formula; symmetry; case; theory; remark; volume [Å³ per atom]; lab value
low quartz (silicon(IV) oxide); -; under 4.5 GPa pressure; BKS (force field); -; 12; SiO2 (P3221) at ambient pressure: volume 12.56 Å³/atom (298 K, diffraction)
BST 50/50; Imm2, no. 44; +1.5% biaxial strain parallel to (001); rigid-ion Morse (force field); doubtful; 13; -
La1 Ni2 P2; I4/mmm, no. 139; -; r2SCAN; -; 15; volume 15.47 Å³/atom (diffraction)
As1 Cl2 Mg4 N1; I-4m2, no. 119; -; PET-OMAD-S (machine-learned potential); -; 18; -
FeI2; P-3m1; -1% uniaxial strain along [11-20]; r²SCAN+rVV10; -; 31; -
strontium iron niobate; P4/mmm, no. 123; -; r²SCAN+rVV10; -; 13; -
Hg1 S2 Zn1; P6_3mc, no. 186; -; WC; -; 22; -
nickel sulphide; Fm-3m, no. 225; -; BLYP; -; 14; NiS (R3m): volume 14.02 Å³/atom (diffraction)